Computed values

At the hybrid DFT (HSE06) level, Sc2PoO2 (space group I4/mmm, No. 139) shows a calculated band gap of 0.14 eV.
According to r2SCAN+rVV10, La2C2Cl (space group C2/c, No. 15) has a calculated band gap of 0.00 eV.
At the hybrid DFT (HSE06) level, LaLuTe3 (space group Fddd, No. 70) shows a calculated band gap of 1.11 eV.
According to hybrid DFT (HSE06), BaSr2S3 (space group I4/mmm, No. 139) has a calculated band gap of 3.29 eV.
According to hybrid DFT (HSE06), ZrNF (space group R-3m) has a calculated band gap of 3.42 eV.
According to r2SCAN+rVV10, LuAgTe2 (space group R3m, No. 160) has a calculated band gap of 0.93 eV.
At the hybrid DFT (HSE06) level, LiZnVO4 (space group Pna21) shows a calculated band gap of 4.91 eV.
At the hybrid DFT (HSE06) level, perovskite rubidium calcium hydride shows a calculated band gap of 4.46 eV.
According to r2SCAN+D4, CdI2-type germanium ditelluride has a calculated band gap of 0.00 eV. Measurements on GeTe2 (phase not stated) find an optical gap of 0.82 eV (film, annealed at 100 °C, partly crystallised, Tauc plot).
At the DFT-PBE level, Ac2Ru (space group I4/mcm, No. 140) shows a calculated band gap of 0.00 eV.
According to HSE06+D3, SrInIO6 (space group P312) has a calculated band gap of 4.34 eV.
According to DFT (r2SCAN), Cu3AsS4 (space group Pmn21) has a calculated band gap of 0.16 eV. Experimentally, it has a band gap of 1.24 eV.